| formula | space group | case | theory | remark | result | measured |
|---|---|---|---|---|---|---|
| MgZn2O3 | P3m1 | +0.75% biaxial strain in the (0001) plane | HSE06@PBE | - | calculated smallest direct gap 2.998 eV | MgZn2O3 (alloy, P63mc): band gap 3.99 eV (film, optical transmission) |
| MgCoF4 | Cmmm | - | PET-OMat-S (machine-learned potential) | - | G_VRH 36.57 GPa; polycrystalline Young's modulus (Hill) 97.34 GPa; VRH Poisson's ratio 0.331; longitudinal wave velocity of the polycrystalline aggregate 6.208 km s⁻¹; transverse acoustic velocity v_T in polycrystalline form 3.121 km s⁻¹; Debye characteristic temperature from elastic data 458.5 K | - |
| TiSi | #225 | - | MACE-MPA-0 (machine-learned potential) | - | formation enthalpy -0.44 eV per atom | TiSi (Pnma): formation enthalpy -145 kJ/mol (direct reaction calorimetry) |
| Cr3SnAs7 | #2 | - | DFT (PBE) | - | largest atomic spin magnetic moment 3.190 μ_B | - |
| B20 OsSi | - | - | HSE06@PBE | - | calculated E_g 0.98 eV | band gap 0.34 eV (cubic) |
| Al2NP | #156 | - | DFT (PBEsol) | - | compression modulus 117 GPa | - |
| ordered In0.25Al0.75N | #8 | uniaxial strain ε = +0.5% along [001] | DFT (PBEsol) | - | strain energy 0.210 meV per atom; uniaxial stress σ (positive in tension) 1.258 GPa | - |
| Ta2VCN2 | #6 | - | DFT (PBEsol) | - | formation enthalpy -0.88 eV per atom | - |
| MgHgHF3 | #63 | - | DFT (PBE) | doubtful: it includes the strain energy of another functional's geometry | formation enthalpy -1.86 eV per atom | - |
| Bi2FeScO6 | #146 | - | MACE-MPA-0 (machine-learned potential) | without LO-TO splitting | ω_max(Γ) 601 cm^-1 | - |
| TiGeSi | #15 | (001) biaxial strain, ε = +1.6% | BLYP | - | calculated E_g 0.00 eV | - |
| BaPbZr2O6 | #38 | (001) biaxial strain, ε = +1.5% | MACE-MPA-0+D3(BJ) (machine-learned potential) | - | strain energy 5.649 meV per atom; average in-plane stress (tensile positive) 3.927 GPa | - |
| BaCdN2C2S2Cl2 | #6 | with the lattice vectors of BaPbN2C2S2Cl2 | HSE06@PBE | - | calculated E_g 2.72 eV | - |
| ordered Hf0.8Zr0.2N | #139 | - | DFT (LDA) | - | V/N 11.2 A^3/atom | - |
| ordered Mg0.5Zn0.5S0.5Se0.5 | #156 | - | DFT (PBEsol) | - | formation enthalpy -0.97 eV per atom | - |
| fluorite IrO2 | - | - | MACE-MPA-0 (machine-learned potential) | - | V/N 10.0 A^3/atom | IrO2 (P42/mnm): volume 10.68 Å³/atom (diffraction) |
| Ga2TeSe | - | sheet, +4.5% uniaxial strain along a shortest lattice vector, other dimensions held | DFT (r2SCAN) | doubtful | ionization energy 5.93 eV | - |
| monoclinic Li2MnO3 | - | uniaxial strain ε = +0.8% along [010] | DFT (LDA) | - | V/N 7.8 A^3/atom | unstrained Li2MnO3 (C2/m): volume 8.24 Å³/atom (diffraction) |
| demicheleite-(I) (BiSI) | Pnma | -3% uniaxial strain along [100] | rev-vdW-DF2 | - | V/N 30.3 A^3/atom | unstrained BiSI (Pnma): volume 29.62 Å³/atom (diffraction) |
| Sb2O5 | P21/c | - | DFT (r2SCAN) | doubtful | orientationally averaged effective hole mass (harmonic average) 1.234 m0 | - |
| CuIn2 | #38 | pressure: 1.5 GPa | DFT (PBEsol) | doubtful | average DOS within approximately ±0.2 eV of the Fermi level 0.355 states/eV per atom | - |
| SrCeO3 | P3m1 | -3% biaxial strain in the (0001) plane, other dimensions held | MACE-MPA-0 (machine-learned potential) | - | strain energy 24.92 meV per atom; average in-plane stress (tensile positive) -9.172 GPa | - |
| GeBiScTe4 | - | atomically thin sheet | DFT (r2SCAN) | doubtful | CBM depth below vacuum 4.99 eV | - |
| 1T-SnSSe | - | - | DFT (LDA) | - | calculated E_g 0.57 eV | SnSSe (alloy, P-3m1): band gap 1.59 eV (nanostructure, diffuse reflectance) |